First-principles data

## (11$\bar{2}$0) hexagonal lithium borocarbide surface (space group No. 194), t$_{film}$ = 6.9 Å
r2SCAN results
ionization energy: 4.60 eV

## sapphire (alumina), (0001) facet, t$_{film}$ = 10.8 Å
r2SCAN results
ionization energy: 6.93 eV

## (0001) α-quartz germanium dioxide surface, t$_{film}$ = 9.6 Å
PBE results
ionization energy: 8.26 eV

## (010) monoclinic Bi$_{3}$SbSe$_{2}$Te$_{4}$ surface (space group No. 8), t$_{film}$ = 6.4 Å
PBEsol results
ionization energy: 5.05 eV

## (001) orthorhombic cesium triiodide surface (space group No. 62), t$_{film}$ = 15.1 Å
r2SCAN results
ionization energy: 6.22 eV

## ZnTe (space group F-43m), (110) surface, 6.4 Å film
HSE06@PBE results
ionization energy: 5.69 eV
measured: ionisation energy 5.76 eV ((110) face)

## γ-gallium selenide (space group No. 160), 2D sheet, 1-layer-thick film
HSE06@PBE results
ionization energy: 6.23 eV
measured: GaSe (P-6m2): ionisation energy 5.4 eV (ultraviolet photoemission in ultrahigh vacuum)

## Sn2GeSi (space group P3m1), (11-20) surface, 6.4 Å film, hydrogen-capped
PBEsol results
ionization energy: 4.99 eV